Calculated properties

CaCd2As2 (space group P-3m1) by GGA-PBEsol => density 5.845 g/cm³, mean distance to the nearest neighbour 2.762 Å, lattice constant a 4.379 Å, lattice constant c 7.095 Å, mean distance from the Ca site to its 6 nearest neighbours 3.027 Å; vs experiment: density = 5.74 g/cm³ (CaAl2Si2 type, X-ray density, X-ray diffraction), a = 4.391, c = 7.184 Å (CaAl2Si2 type, X-ray diffraction)
MoPtSe4 (space group C2/m) by r²SCAN+rVV10 => density of states within about 0.2 eV of the Fermi level 0.511 states/eV per atom
2H-SiC (space group P63mc), +0.8% biaxial strain in the (10-10) plane by GGA-PBEsol => mean electron mass 0.36 m_e; vs experiment: unstrained SiC (α, P63mc): electron mass = 0.62 m_e (weighted average over directions)
GeSc2SeTe3, atomically thin sheet, +1% biaxial strain in its plane by rev-vdW-DF2 => mean distance to the nearest neighbour 2.794 Å, height between the outermost atoms 10.89 Å, shortest distance from Te to its first shell of neighbours 2.789 Å, longest distance from Te to its first shell of neighbours 3.036 Å
Zn2Cd2O3S (space group P4/mmm) by GGA-PBEsol => energy of formation -0.9 eV/atom
ordered CuAl0.5Ga0.5Se2 (space group P-3m1) by GGA-PBE => density 4.837 g/cm³, mean distance to the nearest neighbour 2.355 Å, lattice constant a 3.830 Å, lattice constant c 14.58 Å, mean distance from the Se site to its 4 nearest neighbours 2.520 Å
ZrNbN2 (space group Imma), +1% uniaxial strain along [100], other dimensions held by GGA-PBEsol => density of states within about 0.4 eV of the Fermi level 0.388 states/eV per atom, energy relative to the unstrained cell 1.601 meV/atom, uniaxial stress, positive in tension 4.922 GPa
InGaAl5As7 (space group Cm), -2% uniaxial strain along [010] by GGA-PBE => mean electron mass 0.08 m_e
NiCu (space group P-6m2) by GGA-PBEsol => density 9.362 g/cm³, mean distance to the nearest neighbour 2.469 Å, lattice constant a 2.469 Å, lattice constant c 4.106 Å, mean distance from the Ni site to its 12 nearest neighbours 2.484 Å
ZnI2, atomically thin sheet by r²SCAN => electron affinity 3.0 eV
HfCo3C2 (space group P6/mmm), on the lattice of HfCo3B2 by revPBE => density of states within about 0.2 eV of the Fermi level 0.710 states/eV per atom, largest spin moment on one atom 0.001 μB
MnCoSn2 (space group Fm-3m), -2.4% biaxial strain in the (111) plane, other dimensions held by GGA-PBEsol (remark: not the ground state) => net moment 0.1 μB/atom
GeSSe (space group P3m1) by TPSS => calculated band gap 0.0 eV
GdCoNi4 (space group Cmmm), +0.5% uniaxial strain along [100] by GGA-PBEsol => lattice constant a 4.907 Å, lattice constant b 8.259 Å, lattice constant c 3.903 Å, density 9.469 g/cm³, mean distance to the nearest neighbour 2.449 Å, shortest distance from Gd to its first shell of neighbours 2.790 Å
GeSi5C5Sn (space group P3m1), -0.5% biaxial strain in the (0001) plane by GGA-PBE => density of states within about 0.4 eV of the Fermi level 0.126 states/eV per atom, energy relative to the unstrained cell 0.654 meV/atom, mean in-plane stress, positive in tension -1.769 GPa
Na2Ba2H3F3 (space group P-4m2), at 3 GPa by GW (G₀W₀@PBE) => calculated band gap 5.7 eV
Na2CuClBr2 (space group P3m1) by RPBE+D3 => volume 23 Å³/atom
Zr2Mo2InTe8 (space group Imm2) by GGA-PBE => volume 29 Å³/atom
VCoSi (space group F-43m), -3% biaxial strain in the (001) plane by GGA-PBEsol (remark: doubtful) => mean electronic relative permittivity 28.51, long-wavelength refractive index (mean over directions) 5.339
rock-salt PbSe (space group Fm-3m), +0.5% biaxial strain in the (111) plane by GFN1-xTB (tight binding) => volume 26 Å³/atom; vs experiment: unstrained PbSe (Fm-3m): volume = 28.71 Å³/atom (diffraction)
Mg2ZnO3 (space group C2/m), +0.75% biaxial strain in the (001) plane by rigid-ion Morse (force field) => volume 9 Å³/atom
Zr3MoSe4Te4 (space group P3m1) by revPBE => density of states within about 0.4 eV of the Fermi level 0.467 states/eV per atom
NiFe2 (space group Fm-3m) by GGA-PBEsol => net moment 2.1 μB/atom
TaWMo2S8 (space group P3m1) by GFN1-xTB (tight binding) => lowest optical phonon at the zone centre (negative if imaginary) 13.69 cm⁻¹